{"formula": "hexagonal InGaO3", "case": "uniaxial [0001] strain of +3%", "xc": "DFT (PBEsol)", "lowest optical phonon at the zone centre (negative if imaginary) [cm⁻¹]": 79.87, "mean electronic relative permittivity": 4.609, "long-wavelength refractive index (mean over directions)": 2.147}
{"formula": "GeS", "case": "free-standing 2D crystal", "xc": "hybrid DFT (HSE06)", "calculated smallest direct gap [eV]": 1.941}
{"formula": "Co4HfTiGe4", "sg": "Cmmm", "xc": "DFT (PBEsol)", "density [g/cm³]": 9.063, "mean distance to the nearest neighbour [Å]": 2.392, "lattice constant a [Å]": 5.267, "lattice constant b [Å]": 9.941, "lattice constant c [Å]": 5.267, "mean distance from the Ti site to its 16 nearest neighbours [Å]": 2.997}
{"formula": "Cs2CuF6", "sg": "Fm-3m", "case": "-4.5% equibiaxial strain in (001)", "xc": "DFT (PBEsol)", "density [g/cm³]": 4.366, "mean distance to the nearest neighbour [Å]": 2.099}
{"formula": "In4PAsSb2", "sg": "R3m", "xc": "PET-OMAD-S (machine-learned potential)", "bulk modulus [GPa]": 48}
{"formula": "Ni2CrP2O9", "sg": "Iba2", "xc": "PBE+U", "formation energy [eV/atom]": -2.13}
{"formula": "ordered Sc0.8In0.2N", "sg": "R-3m", "case": "-1.5% equibiaxial strain in (0001)", "xc": "DFT (PBEsol)", "strain normal to the (0001) plane [%]": 0.750}
{"formula": "InLiSe", "sg": "P4/mmm", "xc": "WC", "calculated band gap [eV]": 0.00}
{"formula": "BaCaTi2O6", "sg": "Amm2", "case": "-1.5% equibiaxial strain in (001)", "xc": "DFT (PBE)", "volume [Å³/atom]": 12.4}
{"formula": "ZrSSe", "case": "free-standing 2D crystal, ε_biax = +0.5% in plane", "xc": "DFT (r2SCAN)", "remark": "doubtful", "electron affinity [eV]": 5.19}
{"formula": "Ga2TeSe", "case": "sheet, +1% biaxial strain in its plane", "xc": "DFT (PBEsol)", "energy relative to the unstrained cell [meV/atom]": 1.174, "mean in-plane stress, positive in tension [N/m]": 0.887}
{"formula": "L10 PtFe", "case": "pressurized to 6 GPa", "xc": "LDA (VWN)", "net magnetic moment [μB/atom]": 0.00, "measured": "PtFe (P4/mmm) at ambient pressure: net moment = 1.7 μB/atom"}
{"formula": "HfTaNbVO8", "sg": "Cmm2", "xc": "DFT (PBE)", "net magnetic moment [μB/atom]": 0.25}
{"formula": "CaAgGe", "sg": "P-62m", "xc": "DFT (r2SCAN)", "volume [Å³/atom]": 21.5}
{"formula": "MoReTe4", "sg": "P-6m2", "xc": "DFT (r2SCAN)", "density of states within about 0.2 eV of the Fermi level [states/eV per atom]": 0.318, "spin polarisation near the Fermi level [%]": 77.72, "largest spin moment on one atom [μB]": 1.006}
{"formula": "TiTa", "sg": "P3m1", "xc": "DFT (PBE)", "remark": "doubtful: it includes the strain energy of another functional's geometry", "formation energy [eV/atom]": 0.16}
{"formula": "zinc-blende KCl", "xc": "GW (G0W0@PBE)", "calculated band gap [eV]": 8.01, "measured": "KCl (NaCl type, Fm-3m): band gap = 8.5 eV"}
{"formula": "Ge2SbGaTe5", "sg": "P3m1", "case": "-3% equibiaxial strain in (0001)", "xc": "DFT (PBEsol)", "density of states within about 0.2 eV of the Fermi level [states/eV per atom]": 0.355}
{"formula": "TaPtSe4", "sg": "P2/m", "xc": "rev-vdW-DF2", "volume [Å³/atom]": 22.6}
{"formula": "ZrVSi2", "sg": "Pmc21", "xc": "MACE-MPA-0 (machine-learned potential)", "shear modulus (Hill average) [GPa]": 83.58, "Young's modulus (Hill average) [GPa]": 207.2}
{"formula": "Al4PAs2Sb", "sg": "Aem2", "xc": "GFN1-xTB (tight binding)", "shear modulus (Hill average) [GPa]": 26.88, "Young's modulus (Hill average) [GPa]": 71.51, "highest zone-centre vibration of the computed cell [cm⁻¹]": 407.4, "energy relative to the Pmm2 order [meV/atom]": -0.388}
{"formula": "CdHgH3F", "sg": "Amm2", "xc": "PBE+D3(BJ)", "formation energy [eV/atom]": -0.18}
{"formula": "Ta2MoN3", "sg": "P-6", "xc": "MACE-MPA-0 (machine-learned potential)", "formation energy [eV/atom]": -0.74}
{"formula": "ordered RuGe0.5Si0.5", "sg": "P21", "case": "-2% equibiaxial strain in (001)", "xc": "DFT (PBEsol)", "longest distance from Ge to its first shell of neighbours [Å]": 3.015, "strain normal to the (001) plane [%]": 2.492}
{"formula": "HfSSe", "sg": "P3m1", "xc": "HSE06@PBE", "calculated band gap [eV]": 1.34}
{"formula": "Al4N3As", "sg": "Pmm2", "xc": "DFT (r2SCAN)", "remark": "doubtful: the k-mesh, or the interpolation on it, may be too coarse", "density of states within about 0.2 eV of the Fermi level [states/eV per atom]": 0.099}
{"formula": "ZrNiGe2", "sg": "Pmn21", "case": "+2% biaxial strain in the (010) plane", "xc": "DFT (PBEsol)", "volume [Å³/atom]": 16.1}
{"formula": "ordered Ge0.5Si0.5O2", "sg": "Cmmm", "xc": "PBEsol+U", "volume [Å³/atom]": 8.8}
{"formula": "KScZr2O6", "sg": "Amm2", "xc": "DFT (PBEsol)", "lattice constant a [Å]": 8.196, "lattice constant b [Å]": 5.684, "lattice constant c [Å]": 5.979, "density [g/cm³]": 4.322, "mean distance to the nearest neighbour [Å]": 2.085}
{"formula": "ordered Ga0.5In0.5N", "sg": "R-3m", "xc": "MACE-MPA-0 (machine-learned potential)", "lowest optical phonon at the zone centre (negative if imaginary) [cm⁻¹]": 101.4}
{"formula": "NbMoN2", "sg": "P-3m1", "xc": "PET-OMAD-S (machine-learned potential)", "shear modulus (Hill average) [GPa]": 200.9, "Young's modulus (Hill average) [GPa]": 501.0, "elastic constant C11 [GPa]": 513.4, "elastic constant C12 [GPa]": 210.2, "elastic constant C13 [GPa]": 207.4, "elastic constant C33 [GPa]": 720.0}
{"formula": "BaAlGeH", "sg": "P3m1", "case": "uniaxial [0001] strain of -1.5%", "xc": "PBE0@PBE", "calculated smallest direct gap [eV]": 2.161}